Compound & Space group & System & Theory & Remark & top zone-centre optical mode [cm-1] & experiment \\
\hline
rhombohedral KBiSTe & R3m & - & r2SCAN meta-GGA & without LO-TO splitting & 206 & - \\
Ag2CO3 & P21/m & -0.75% biaxial strain in the (010) plane & GGA-PBEsol & without LO-TO splitting & 1497 & - \\
hexagonal NbNi₅ & P-62m & - & HSE06 hybrid DFT & without LO-TO splitting & 291 & - \\
monoclinic elemental fluorine & C2/m & at 1.5 GPa & rVV10 & without LO-TO splitting & 897 & - \\
LaIr2B2N & I4/mmm & +1.6% uniaxial strain along [001], other dimensions held & HSE06 hybrid DFT & without LO-TO splitting & 1035 & - \\
tetragonal gallium orthovanadate & I-4 & - & GGA-PBEsol & without LO-TO splitting & 984 & - \\
corundum-type gallia & - & uniaxial strain ∥ [1-100]: +1.5% & r2SCAN meta-GGA & without LO-TO splitting & 696 & Ga2O3 (corundum, R-3c): highest zone-centre phonon 686.7 cm⁻¹ (film, Raman scattering) \\
triclinic ordered RuAl₀.₇₅In₂.₂₅ & P1 & (001) plane strained biaxially by -1.2% & GGA-PBEsol & without LO-TO splitting & 372 & - \\
BaCaPbBi & Pmmm & - & HSE06 hybrid DFT & without LO-TO splitting & 137 & - \\
rhombohedral Ga₂Al₂BP₅ & R3m & at the lattice parameters of Ga₂Al₂BAs₅ & GGA-PBEsol & without LO-TO splitting & 658 & - \\
monoclinic Ag₂GeS₃ & Cc & (010) plane strained biaxially by -1% & HSE06 hybrid DFT & without LO-TO splitting & 429 & - \\
monoclinic CaGeCl₄ & C2/m & - & r2SCAN+rVV10 & without LO-TO splitting & 267 & - \\
In4AlP3Sb2 & Imm2 & on the lattice of In4AlAs3Sb2 & PET-OMat-S (machine-learned potential) & without LO-TO splitting & 325 & - \\
rhombohedral copper aluminum telluride & R3m & - & HSE06 hybrid DFT & without LO-TO splitting & 386 & - \\
La5YIn2N2 & I4/mmm & - & GGA-PBEsol & without LO-TO splitting & 374 & - \\
A-type lanthanum(III) oxide & - & - & r2SCAN+D3(BJ) & without LO-TO splitting & 445 & highest zone-centre phonon 408 cm⁻¹ (single crystal, Raman spectroscopy) \\
BaGa2Se2Te2 & Cccm & - & GGA-PBEsol & without LO-TO splitting & 258 & - \\
SrBi2O4 & R-3m & +4.5% uniaxial strain along [11-20], other dimensions held & CHGNet 0.3.0+D3(BJ) (machine-learned potential) & without LO-TO splitting & 630 & - \\
cubic ordered Mg₀.₇₅Hg₀.₂₅Te & P-43m & - & AM05 & without LO-TO splitting & 278 & - \\
CsSrF3 & R-3c & - & r2SCAN meta-GGA & without LO-TO splitting & 428 & - \\
tetragonal AgZn₂InSe₄ & I-42m & (001) plane strained biaxially by -4.5% & PET-OMat-S+D3(BJ) (machine-learned potential) & without LO-TO splitting & 228 & - \\
orthorhombic magnesium sulphate & Pmn2₁ & - & PET-OMAD-S (machine-learned potential) & without LO-TO splitting & 1206 & MgSO4 (Pnma): highest zone-centre phonon 1256 cm⁻¹ (powder, Raman spectroscopy) \\
NbAu4 & I4/m & -2.4% uniaxial strain along [001] & r2SCAN meta-GGA & without LO-TO splitting & 158 & - \\
orthorhombic Al₃Ga₂PAs₄ & Imm2 & - & r2SCAN meta-GGA & without LO-TO splitting & 426 & - \\
monoclinic Ba₂LaZrO₆ & C2/m & at 4 GPa & r2SCAN meta-GGA & without LO-TO splitting & 705 & - \\
Y2ScInN4 & Pmmm & - & vdW-DF3-opt2 & without LO-TO splitting & 588 & - \\
tetragonal LaTaAsO & P4/nmm & - & HSE06 hybrid DFT & without LO-TO splitting & 451 & - \\
cubic YMnF₆ & Fm-3m & - & GGA-PBEsol & without LO-TO splitting & 618 & - \\
trigonal Ga₈N₅P₃ & P3m1 & - & r2SCAN meta-GGA & without LO-TO splitting & 666 & - \\
orthorhombic CdHg₄S₂Se₃ & Imm2 & - & PET-MAD-S 1.6 (machine-learned potential) & without LO-TO splitting & 237 & - \\
hexagonal lanthanum aluminum germanide & P-6m2 & - & MACE-MPA-0 (machine-learned potential) & without LO-TO splitting & 331 & LaAlGe (body-centred tetragonal, I41md): highest zone-centre phonon 353 cm⁻¹ (single crystal, 300 K, polarised Raman) \\
rhombohedral ordered Cd₀.₅Hg₀.₅S & R3m & - & HISS & without LO-TO splitting & 307 & - \\